{"formula": "FeB2", "sg": "Pmmn", "case": "on the lattice of RuB2", "xc": "HSE06 hybrid DFT", "remark": "without LO-TO splitting", "maximum zone-center phonon frequency (no LO-TO splitting) [1/cm]": 721}
{"formula": "ordered GaSb0.5As0.5", "sg": "Cm, monoclinic", "xc": "DFT-LDA", "volume per atom [Å^3/atom]": 25}
{"formula": "ZrTiZnN", "sg": "P2/m", "xc": "DFT-LDA", "remark": "doubtful: it includes the strain energy of another functional's geometry", "mixing enthalpy with respect to R-3m Ti2ZnN and R-3m Zr2ZnN [meV/atom]": 61.35}
{"formula": "ScHfTi2C4", "sg": "P2/m, monoclinic", "xc": "DFT (PBEsol)", "electronic DOS in a window of about ±0.2 eV centered on the Fermi energy [states/eV per atom]": 0.275, "arithmetic mean of the Voigt and Reuss shear moduli [GPa]": 156.4, "E_VRH [GPa]": 383.3, "Hill-averaged Poisson ratio": 0.225, "longitudinal wave velocity of the polycrystalline aggregate [km/s]": 7.988, "isotropic aggregate VS [km/s]": 4.757}
{"formula": "In4As2NP", "sg": "Cm, monoclinic", "case": "[001] axis strained by +3%, remaining dimensions unchanged", "xc": "DFT (PBEsol)", "remark": "without LO-TO splitting", "maximum zone-center phonon frequency (no LO-TO splitting) [1/cm]": 433}
{"formula": "MnTe", "sg": "Cmc21, orthorhombic", "case": "-1.2% equibiaxial strain in (100)", "xc": "HSE06 hybrid DFT", "theoretical Eg [eV]": 3.0, "measured": "unstrained MnTe (hexagonal, P63/mmc): optical gap = 1.35 eV (80 K, optical absorption)"}
{"formula": "Sn3PbS8", "sg": "R-3, rhombohedral", "xc": "LC-ωPBE", "theoretical Eg [eV]": 4.8}
{"formula": "Ra2AsI", "sg": "R-3m, rhombohedral", "case": "[11-20] axis strained by -3%, remaining dimensions unchanged", "xc": "r²SCAN+D3(BJ)", "theoretical smallest direct gap [eV]": 1.370}
{"formula": "Zr2N2O", "sg": "I4/mmm", "xc": "TASK", "remark": "doubtful", "electron effective mass [mₑ]": 0.38}
{"formula": "VNbWC3", "sg": "I4mm, tetragonal", "case": "+1% uniaxial deformation along [100]", "xc": "PET-MAD-S 1.6 (machine-learned potential)", "frequency of the lowest Γ-point optical mode (negative values denote imaginary frequencies) [1/cm]": 58.05}
{"formula": "L12 Ag3Mg", "xc": "HSE06 hybrid DFT", "remark": "without LO-TO splitting", "maximum zone-center phonon frequency (no LO-TO splitting) [1/cm]": 210}
{"formula": "SrCaBi4O8", "sg": "Cm, monoclinic", "case": "+1.2% equibiaxial strain in (100)", "xc": "r²SCAN+D3(BJ)", "a-axis lattice constant [Å]": 19.04, "b [Å]": 4.336, "cell length c [Å]": 6.032, "crystal density [g/cm³]": 7.308, "average nearest-neighbor distance ⟨dNN⟩ [Å]": 2.109, "minimum distance from O to its nearest neighbors [Å]": 2.005}
{"formula": "half-Heusler ZrIrAs", "sg": "F-43m, cubic", "xc": "PBE0", "theoretical smallest direct gap [eV]": 1.753}
{"formula": "CaPtPb2O6", "sg": "Cmmm, orthorhombic", "case": "external pressure of 2.5 GPa", "xc": "DFT (PBEsol)", "frequency of the lowest Γ-point optical mode (negative values denote imaginary frequencies) [1/cm]": 69.67}
{"formula": "In2Al3As4Sb", "sg": "R3m, rhombohedral", "xc": "PET-OMAD-S (machine-learned potential)", "second-order elastic constant C44 [GPa]": 24.37, "Hill-averaged Poisson ratio": 0.291, "calculated Vickers hardness (empirical relation) [GPa]": 4.210, "longitudinal wave velocity of the polycrystalline aggregate [km/s]": 4.511, "isotropic aggregate VS [km/s]": 2.450, "elastic-constant Debye temperature TD [K]": 274.1}
{"formula": "Ni3Sn-type MoRh3", "xc": "DFT (PBEsol)", "frequency of the lowest Γ-point optical mode (negative values denote imaginary frequencies) [1/cm]": 117.5}
{"formula": "LaPtGe2Sn", "sg": "I4mm, tetragonal", "xc": "OFR2", "enthalpy of formation [eV/atom]": -0.7}
{"formula": "SrAg2PbCl6", "sg": "R-3, rhombohedral", "xc": "DFT-LDA", "remark": "without LO-TO splitting", "maximum zone-center phonon frequency (no LO-TO splitting) [1/cm]": 249}
{"formula": "Ti3Sn", "sg": "Cmcm", "xc": "DFT (PBEsol)", "remark": "without LO-TO splitting", "maximum zone-center phonon frequency (no LO-TO splitting) [1/cm]": 282}
{"formula": "L12 CrPd3", "sg": "Pm-3m", "xc": "r²SCAN+rVV10", "remark": "not the ground state", "electronic DOS in a window of about ±0.2 eV centered on the Fermi energy [states/eV per atom]": 1.354, "mean Fermi speed [10⁵ m/s]": 2.584, "spin polarisation in the vicinity of the Fermi level [%]": 50.60, "largest atomic spin magnetic moment [μ_B]": 3.427}
{"formula": "IrAu3", "sg": "Pm-3m", "xc": "DFT (PBEsol)", "frequency of the lowest Γ-point optical mode (negative values denote imaginary frequencies) [1/cm]": 98.32, "EPC constant λ": 0.333, "electronic mean free path at T = 300 K [nm]": 7.196}
{"formula": "Rb2In4IClBr4", "sg": "Cmmm, orthorhombic", "xc": "DFT (PBEsol)", "electron effective mass [mₑ]": 0.34}
{"formula": "3C-AlN", "xc": "PBEsol on HSE06 bands + SOC", "electron mobility averaged over all directions at 300 K [cm2/V·s]": 630.3, "electron mobility μe in the loading direction at T = 300 K [cm2/V·s]": 630.3, "μn (⊥ stress, avg., 300 K) [cm2/V·s]": 630.3, "hole mobility at 300 K averaged over x, y and z [cm2/V·s]": 27.31, "μp (∥ stress, 300 K) [cm2/V·s]": 27.31, "average μh normal to the stress axis at 300 K [cm2/V·s]": 27.31, "measured": "AlN (P63mc): electron mobility = 426 cm²/(V s), hole mobility = 14 cm²/(V s) (298 K)"}
{"formula": "CsCl-type CoSi", "sg": "Pm-3m, cubic", "xc": "r2SCAN meta-GGA", "a-axis lattice constant [Å]": 2.763, "crystal density [g/cm³]": 6.851, "average nearest-neighbor distance ⟨dNN⟩ [Å]": 2.393, "minimum distance from Co to its nearest neighbors [Å]": 2.393, "longest Co–X distance (X = first-shell neighbor) [Å]": 2.393, "measured": "CoSi (cubic, P213): density = 6.6 g/cm³"}
{"formula": "Sc2ZnO4", "sg": "R3m, rhombohedral", "xc": "PET-OMat-S (machine-learned potential)", "arithmetic mean of the Voigt and Reuss shear moduli [GPa]": 58.59, "E_VRH [GPa]": 155.3, "second-order elastic constant C11 [GPa]": 251.9, "second-order elastic constant C12 [GPa]": 144.1, "second-order elastic constant C13 [GPa]": 84.82, "second-order elastic constant C33 [GPa]": 222.0}
{"formula": "Ru3Co2Al5", "sg": "P2/m, monoclinic", "xc": "r2SCAN meta-GGA", "mean bond length between the Co site and its 14 nearest neighbours [Å]": 2.685}
{"formula": "Cs2MgI4", "sg": "I4/mmm, tetragonal", "xc": "r2SCAN meta-GGA", "maximum zone-centre vibrational frequency of the computational cell [1/cm]": 174.7}
{"formula": "RbMgBi", "sg": "P4/nmm, tetragonal", "case": "-0.75% equibiaxial strain in (110)", "xc": "DFT (PBEsol)", "frequency of the lowest Γ-point optical mode (negative values denote imaginary frequencies) [1/cm]": 52.23}
{"formula": "LiCaCl3", "sg": "R3c, rhombohedral", "xc": "r²SCAN+D3(BJ)-ATM", "average electronic part of the relative permittivity": 2.732, "directionally averaged long-wavelength refractive index": 1.653, "Δn (ne − no)": -0.004}
{"formula": "chalcopyrite MgSiAs2", "sg": "I-42d", "xc": "B3PW91", "theoretical Eg [eV]": 2.3, "measured": "band gap = 1.83 eV"}
{"formula": "CdI2-type NiO2", "case": "-1.6% uniaxial deformation along [1-100]", "xc": "HSE06+D3", "remark": "doubtful: two programs disagree under rVV10", "cell length c [Å]": 4.618}
{"formula": "ordered Rb0.6Li0.4I", "sg": "Immm, orthorhombic", "xc": "r²SCAN+D3(BJ)-ATM", "enthalpy of formation [eV/atom]": -1.8}